Simulation summary

AlIrHfMg (F-43m, No. 216) by HSE06 hybrid DFT -> cell volume per atom 16.1 Å^3/atom
Au2YSi2 (I4/mmm, No. 139) by WC -> cell volume per atom 18.2 Å^3/atom
Cd3PBrI2 (Pm, No. 6), [010] axis strained uniaxially by -1.5% by CHGNet 0.3.0 (machine-learned potential) -> cell volume per atom 37.4 Å^3/atom
Ti3C (Immm) by r2SCAN meta-GGA -> cell volume per atom 14.6 Å^3/atom
Rb2Pb2S3 (C2/m) by DFT (PBEsol) -> cell volume per atom 33.5 Å^3/atom
AuNbTi (P4/nmm, No. 129) by r²SCAN+rVV10 -> cell volume per atom 17.0 Å^3/atom
In2Sb (P63/mmc, No. 194) by r2SCAN meta-GGA -> cell volume per atom 27.2 Å^3/atom
LiGeP (R3m, No. 160) by PET-OMAD-S (machine-learned potential) -> cell volume per atom 22.7 Å^3/atom
Mo2P3 (P-6m2), +2.25% biaxial strain in the (0001) plane by DFT-LDA -> cell volume per atom 15.5 Å^3/atom
SnNbS4 (P2/m, No. 10) by HSE06+D3(BJ) -> cell volume per atom 20.4 Å^3/atom
AlScN2 (R3m, No. 160) by DFT (PBEsol) -> cell volume per atom 12.4 Å^3/atom
K3Li2I5 (Imm2) by MACE-MPA-0 (machine-learned potential) -> cell volume per atom 41.2 Å^3/atom
Ge2N2O (Cmc21, No. 36), [010] axis strained uniaxially by +1% by DFT (PBEsol) -> cell volume per atom 14.0 Å^3/atom; vs lab value: unstrained Ge2N2O (Cmc21): volume 13.68 Å³/atom (diffraction)
Cd2Sr2BaO5 (C2/m, No. 12) by MACE-MPA-0+D3(BJ) (machine-learned potential) -> cell volume per atom 16.2 Å^3/atom
Ga2InP3 (Cmc21, No. 36), ε_biax = +2.4% in the (100) plane by r2SCAN meta-GGA -> cell volume per atom 22.7 Å^3/atom
HfSe (P-6m2, No. 187) by HSE12 -> cell volume per atom 18.8 Å^3/atom